Calculated properties

1. CTe₂ (#64), at 2 GPa: rVV10 volume 28.2 Å³ per atom
2. MoZrTi₂Se₈ (#12), +1.5% biaxial strain in the (100) plane: rVV10 volume 23.5 Å³ per atom
3. Pb3Zn3SeTe5 (P2/m): DFT-LDA volume 26.7 Å³ per atom
4. Rn (P63/mmc): rVV10 volume 58.8 Å³ per atom
5. CdCaAs (#12): r2SCAN meta-GGA volume 25.8 Å³ per atom
6. ZnSn₃O₄ (#38): DFT-LDA volume 16.7 Å³ per atom
7. In₂Sc₂P₃F₃ (#5), +3% uniaxial strain along [010]: PET-MAD-S 1.6 (machine-learned potential) volume 20.5 Å³ per atom
8. stannite CdCu₂GeSe₄: DFT (PBEsol) volume 22.6 Å³ per atom
9. FeTiSi (#194): DFT (PBEsol) volume 12.4 Å³ per atom [experimental value: FeTiSi (Ima2): volume = 13.23 Å³/atom (diffraction)]
10. PdFe₇ (#139): r²SCAN+rVV10 volume 12.2 Å³ per atom
11. Pb₂CaSrTe₄ (#65): PET-OMat-S (machine-learned potential) volume 35.4 Å³ per atom
12. Ga₂CuZr₆ (#189): r2SCAN meta-GGA volume 20.2 Å³ per atom
13. β-HgS (F-43m), +1.5% biaxial strain in the (001) plane: DFT (PBEsol) volume 25.7 Å³ per atom [experimental value: unstrained HgS (F-43m): volume = 25.05 Å³/atom (diffraction)]
14. YRu (Pm-3m): r2SCAN meta-GGA volume 19.5 Å³ per atom
15. AlCuPt₂ (#123): DFT (PBEsol) volume 13.6 Å³ per atom
16. Ag2FeCuP2O8 (P-4): r2SCAN meta-GGA volume 13.3 Å³ per atom
17. Ni₃SmB₂ (#191): rMS-RPBEl volume 11.3 Å³ per atom
18. TaGeW2Si2 (Amm2): r2SCAN meta-GGA volume 15.0 Å³ per atom
19. Cd₂BaCs₂S₄ (#12): HSE06 hybrid DFT volume 32.8 Å³ per atom
20. PtPd₂Y₃Li₃Si₃ (#8), Imm2 order: PET-OMAD-S (machine-learned potential) volume 16.4 Å³ per atom
21. ScYSe (#129), -1.6% biaxial strain in the (001) plane: DFT (PBEsol) volume 20.6 Å³ per atom
22. rutile SnO₂, -1.5% biaxial strain in the (100) plane: DFT-LDA volume 12.1 Å³ per atom [experimental value: unstrained SnO2 (P42/mnm): volume = 11.97 Å³/atom (diffraction)]
23. ScNbRuIn (P4mm), +0.8% uniaxial strain along [100]: DFT (PBEsol) volume 18.2 Å³ per atom
24. BaSrBi4O8 (Cm): HSE06+D3 (remark: doubtful: this method may have relaxed the cell to another structure than the given one) volume 20.0 Å³ per atom